First-principles data

According to PBEsol, tetragonal ordered TiSi₀.₅Ge₀.₅O₄ (space group I4̄m2) (on the lattice of Sn2SiGeO8) has an average high-frequency dielectric constant of 6.387, a polarization-averaged long-wavelength refractive index of 2.527 and an extraordinary minus ordinary refractive index of 0.042.

According to GAM, hexagonal CeLiGe (space group P6₃/mmc) (remark: doubtful) has a ΔE_f of -0.37 eV per atom.

According to PBEsol, orthorhombic CsRbAgSb (space group Ama2) (remark: doubtful) has a static dielectric constant ε_0 of 12.1.

According to r2SCAN, Mg2ScSn (space group P4/mmm) (+2.4% biaxial strain in the (001) plane, other dimensions held) has an average nearest-neighbour interatomic distance of 3.154 angstrom, a shortest Sc nearest-neighbour distance of 3.154 angstrom and a longest Sc–X distance (X = first-shell neighbor) of 3.192 angstrom.

At the LDA level, trigonal ordered Ga₀.₅Al₀.₅Te₀.₅S₀.₅ (space group P3m1) shows an average volume per atom of 24.9 A^3/atom.

At the HSE06 level, orthorhombic Sr₂BiSb₂ (space group Immm) (remark: without LO-TO splitting) shows a highest-frequency Γ mode without LO–TO splitting of 140 1/cm.

At the PBEsol level, orthorhombic ordered Sc₀.₂₅In₀.₅Al₀.₂₅N (space group Cmmm) (remark: doubtful) shows a static dielectric constant ε_0 of 83.0.

According to PET-OMat-S (machine-learned potential), spinel CdIn₂O₄ (space group Fd3̄m) (-1% biaxial strain in the (110) plane) has an average volume per atom of 14.4 A^3/atom. Measurements on unstrained CdIn2O4 (Fd-3m) find a volume of 13.75 Å³/atom (diffraction).

According to HSE06, MgV2O6 (space group C2/m) (-0.8% biaxial strain in the (010) plane) has an average volume per atom of 13.1 A^3/atom. Experimentally, unstrained MgV2O6 (C2/m) has a volume of 11.28 Å³/atom (diffraction).

According to HSE06, rhombohedral ZnSe (space group R3m) (-2% biaxial strain in the (0001) plane) has a lowest Γ-point phonon frequency excluding acoustic modes (imaginary reported as negative) of 43.66 1/cm.

At the HSE06 level, BaSr2Zn (space group P4/mmm) shows a single-crystal elastic constant C13 of 8.01 GPa, a single-crystal elastic constant C33 of 26.65 GPa, a single-crystal elastic constant C44 of 8.42 GPa, a Hill-averaged Poisson ratio of 0.226, a longitudinal acoustic velocity (polycrystalline average) of 2.730 km/s and an isotropic aggregate V_S of 1.624 km/s.

According to LDA, W3Mo5 (space group C2) has a near-Fermi-level density of states (DOS, window half-width ≈ 0.2 eV) of 0.582 states/eV per atom.